Computed values

Compound  Symmetry  measured  Theory  Result
UTl2Na3S6  C2/m  -  r2SCAN meta-GGA  μ_Tl 0.06 μ_B; μ_U 0.63 μ_B
silicon carbide  P3m1, trigonal  SiC (6H, P63mc): band gap 3.0 eV (UV-Vis-NIR transmission)  GW (G0W0@r2SCAN)  computed bandgap energy 3.00 eV
Sr8P5  C2/m  -  r2SCAN+rVV10  Sr 4d contribution to N(E<sub>F</sub>) in states per eV per Sr atom 0.11; P 3p contribution to N(E<sub>F</sub>) in states per eV per P atom 0.071
Ag<sub>2</sub>Au<sub>3</sub>  I4/mmm, tetragonal  -  r2SCAN meta-GGA  E<sub>f</sub> -0.07 eV per atom